Computed values

Calculations on C₂Mo₃N₄Ti₃ [P3̄m1, no. 164] with r²SCAN yield an E_form of -0.70 eV/atom.

Calculations on CdGeO2Br2 [Pmm2] with DFT-LDA yield a volume per atom of 18.1 Å³/atom.

Calculations on cadmium lead oxide (CdPbO₂) [P4mm, no. 99] with TPSS (remark: doubtful) yield a harmonic average of the effective mass of holes over crystal directions of 0.665 m₀.

Calculations on strontium ruthenium niobium oxide (Sr₂RuNbO₆) [P4/mmm, no. 123] (external pressure of 1.5 GPa) with SevenNet-0 (machine-learned potential) yield a volume per atom of 13.1 Å³/atom.

Calculations on CdZnSiO4 [Imma] with WC yield an E_form of -1.79 eV/atom.

With WC, we obtain for intermetallic ScMnCo [Imma, no. 74] (remark: not the ground state; doubtful: it includes the strain energy of another functional's geometry) an E_form of -0.29 eV/atom.

Calculations on gallium aluminum fluoride (GaAl₂F₉) [P4/mmm, no. 123] (uniaxial ε_[110] = -1.5%, ε⊥ = 0) with vdW-DF-C09 yield a theoretical band gap Eg of 5.08 eV.

With PBE+U, we obtain for gadolinium niobium antimonide (Gd₃NbSb₅) [P6₃/mcm, no. 193] a lattice parameter a of 9.325 Å and a c-axis lattice parameter of 6.220 Å.

Calculations on aluminium antimonide [Cmcm, no. 63] (-3% [010] uniaxial strain) with PET-OMat-S (machine-learned potential) yield a volume per atom of 24.0 Å³/atom. Measurements on unstrained AlSb (F-43m) find a volume of 28.86 Å³/atom (diffraction).

Calculations on Cs3BrI2 [C2/m] (+3% biaxial strain in the (010) plane, other dimensions held) with HSE06@PBE yield a theoretical band gap Eg of 4.68 eV.

With r2SCAN+SOC, we obtain for cadmium copper oxide (CdCu₃O₄) [Pm, no. 6] (external pressure of 10 GPa) a total DOS at the Fermi energy of 0.528 states/eV per atom.

With MS2, we obtain for Ge2Ga2S5 [P-3m1] (remark: doubtful: it includes the strain energy of another functional's geometry) an E_form of -0.41 eV/atom.

Calculations on copper cadmium arsenide (CuCd₄As₃) [P6̄m2, no. 187] (external pressure of 1.5 GPa) with DFT-LDA yield a theoretical band gap Eg of 0.00 eV.

Calculations on NbN [P-62m] with DFT-LDA yield a volume per atom of 11.1 Å³/atom. In the lab, NbN (Fm-3m) shows a volume of 10.47 Å³/atom (diffraction).

Calculations on sodium biselenate [P2₁/c, no. 14] with MACE-MPA-0 (machine-learned potential) yield a volume per atom of 14.0 Å³/atom. Experiment gives NaHSeO4 (P21/c) a volume of 13.01 Å³/atom (diffraction).

With GGA-PBE, we obtain for manganese mononitride [I4̄m2, no. 119] ((001) in-plane biaxial strain of +0.75%) a volume per atom of 10.0 Å³/atom.